LuInO3 [I4/mcm] | PBE | computed lowest direct bandgap: 1.546 eV
Sn3GePb3 [Cm] | PET-OMAD-S (machine-learned potential) | volume: 35.5 Å³/atom
Pb4SnS3Te2 [I4mm] | LDA (remark: doubtful: the gap is so narrow that the bands may be crossed or inverted) | computed Eg: 0.02 eV
WTe2, 2D slab, under an in-plane biaxial strain of +0.8% | Stillinger-Weber (force field) (remark: without LO-TO splitting) | highest optical phonon frequency at Γ: 264 cm⁻¹
BaSrZr2O6 [Pmm2] | HSE03 | computed lowest direct bandgap: 4.819 eV
MgCdS2O8 [Amm2] | SevenNet-l3i5 (machine-learned potential) | formation enthalpy: -1.61 eV atom⁻¹
ordered PbS0.5Se0.5 [P4/mmm] | r2SCAN | formation enthalpy: -0.67 eV atom⁻¹
BiVTe4 [Pmn2_1] | LDA | DOS within ~0.4 eV of EF: 0.630 states/eV per atom | spin polarisation near the Fermi level: 38.75 % | maximum local spin moment: 1.287 μ_B
ordered Mg0.5Zn0.5Se [Cm] | HSE06@PBE | computed Eg: 2.83 eV
TaNbO5 [P2_1/m] | PBE0@PBE | computed Eg: 4.36 eV
NbTe2, 2D slab | PBEsol | vacuum work function: 4.71 eV
LaBiFe2O6 [R32] | PBEsol | volume: 11.2 Å³/atom
MgZn3Se2Te2 [P3m1] | PBEsol | hole conductivity effective mass (directional harmonic mean): 0.302 mₑ
W [Im-3m] | PBEsol | volume: 15.7 Å³/atom [lab value: volume = 15.85 Å³/atom (298 K, diffraction)]
Au4GaPb [R3], at a pressure of 12 GPa | rSCAN | DOS within ~0.2 eV of EF: 0.279 states/eV per atom
TaNbSb2O10 [Pm], -1.2% biaxial strain parallel to (001) | PBEsol | volume: 13.5 Å³/atom
CaTiMoO6 [P312], +1% uniaxial strain along [0001] | r2SCAN | lattice parameter a: 5.116 Å | length of lattice vector c: 5.050 Å | density: 4.061 g cm⁻³ | mean nearest-neighbour (NN) spacing: 1.974 Å | minimum first-shell distance around Mo: 1.916 Å | maximum first-shell bond length around molybdenum: 1.916 Å
ordered Sn0.5625Si0.4375 [Cm], +3.6% biaxial strain parallel to (001) | r2SCAN | E_strain: 21.31 meV atom⁻¹ | mean in-plane normal stress in the tension-positive convention: 3.218 GPa
ZrTaGe2Si2 [C2] | PBE | volume: 16.4 Å³/atom
MnB4 [Immm], in the ferromagnetic phase | r2SCAN | net magnetic moment μ: 0.12 μB per atom
ScYAlN3 [P3m1] | PBE | formation enthalpy: -1.46 eV atom⁻¹
In2GaScN4 [I-4] | PBEsol | electron effective mass m*: 0.27 mₑ
Sn4S3Se4Te [P3m1], fixed W4S3Se4Te cell | optB88-vdW | DOS within ~0.4 eV of EF: 0.572 states/eV per atom
ScMnCo [Imma] | PBEsol (remark: not the ground state) | DOS within ~0.2 eV of EF: 0.934 states/eV per atom | spin polarisation near the Fermi level: 7.22 % | shear modulus (VRH average): 68.01 GPa | isotropic Young's modulus in the Voigt–Reuss–Hill (VRH) scheme: 179.8 GPa | maximum local spin moment: 0.868 μ_B